1. triclinic C50H48N6Se2 (#2): rVV10 bulk modulus 10 GPa
2. MoMnIrGe (F-43m), -2% uniaxial strain along [001]: DFT (LDA) orbital moment of the most magnetic element 0.068 μB, energy relative to the unstrained cell 3.687 meV/atom, uniaxial stress, positive in tension -4.458 GPa
3. orthorhombic ordered CdS0.25Se0.5Te0.25 (#38): DFT (r2SCAN) volume 29.5 Å³ per atom
4. tetragonal Ti2Pb3O5F4 (#139): DFT (r2SCAN) hole mass (harmonic mean over directions) 1.566 m_e
5. Co5Ni3 (Cmmm), +2.25% uniaxial strain along [100]: DFT (r2SCAN) net moment 1.40 μB per atom
6. NbV7B8 (C2): v2-sregTM density of states within about 0.4 eV of the Fermi level 0.356 states/eV per atom
7. trigonal Mn2Co3Sn intermetallic (#164): rMS-RPBEl density of states within about 0.2 eV of the Fermi level 0.456 states/eV per atom, spin polarisation near the Fermi level 61.47 %, largest spin moment on one atom 3.192 μB
8. monoclinic Hf3CdHg2Ga6 intermetallic (#12): DFT (PBEsol) volume 17.7 Å³ per atom
9. trigonal PdNi6In3Sn2 intermetallic (#164): DFT (r2SCAN) energy of formation -0.11 eV per atom
10. Cr3N2 (R-3c): hybrid DFT (HSE06) theoretical band gap 0.00 eV
11. monoclinic ScMnF5 (scandium manganese fluoride) (#15): hybrid DFT (HSE06) volume 14.4 Å³ per atom
12. orthorhombic La4RhAg3 intermetallic (#25), biaxial ε∥ = -1.5%, (100) plane: DFT (r2SCAN) lattice constant a 4.160 Å, lattice constant b 4.822 Å, lattice constant c 10.90 Å, density 7.460 g/cm³, mean distance to the nearest neighbour 2.926 Å, shortest distance from La to its first shell of neighbours 2.580 Å
13. monoclinic CuZnGaSe3 (copper zinc gallium selenide) (#9): DFT (r2SCAN) energy of formation -0.65 eV per atom
14. orthorhombic Mn4FeCoAl6 intermetallic (#38): hybrid DFT (HSE06) (remark: doubtful) energy of formation -0.16 eV per atom
15. C3H3BrO2 (Cmc21): MACE-MPA-0+D3(BJ) (machine-learned potential) volume 13.2 Å³ per atom [experimental value: volume = 12.60 Å³/atom (291 K, diffraction)]
16. orthorhombic ordered Cd0.25Hg0.25Zn0.5S (#40): PBE0-1/3 theoretical band gap 3.31 eV
17. orthorhombic NbMoAl6 intermetallic (#65): DFT (PBEsol) volume 15.2 Å³ per atom
18. cubic CmPt2 (#227), at 6 GPa: DFT (r2SCAN) (remark: without LO-TO splitting) top optical phonon 236 cm⁻¹
19. cubic Zr6PtSn intermetallic (#200): DFT (r2SCAN) density of states within about 0.2 eV of the Fermi level 0.954 states/eV per atom, shear modulus (Hill average) 49.98 GPa, Young's modulus (Hill average) 131.6 GPa, elastic constant C11 219.1 GPa, elastic constant C12 69.46 GPa, elastic constant C44 37.94 GPa
20. perovskite MgGeO3 (#62): DFT (LDA) theoretical band gap 3.25 eV [experimental value: MgGeO3 (Pbca): optical gap = 5.68 eV (polycrystal, 295 K, diffuse reflectance)]
21. tetragonal Ag5Li3 intermetallic (#123), biaxial ε∥ = +1%, (110) plane: r2SCAN+D3(BJ) volume 17.1 Å³ per atom
22. tetragonal NpIr2Si2 (neptunium iridium silicide) (#129), +0.75% uniaxial deformation along [001]: DFT (r2SCAN) (remark: not the ground state) theoretical band gap 0.00 eV
23. orthorhombic Sn2Al2AgLiSe8 (#44), +1.5% uniaxial deformation along [001]: r2SCAN+rVV10 energy relative to the unstrained cell 0.618 meV/atom, uniaxial stress, positive in tension 0.580 GPa
24. rhombohedral VCrO2 (vanadium chromium oxide) (#166), ↑↑↓: hybrid DFT (HSE06) net moment 0.34 μB per atom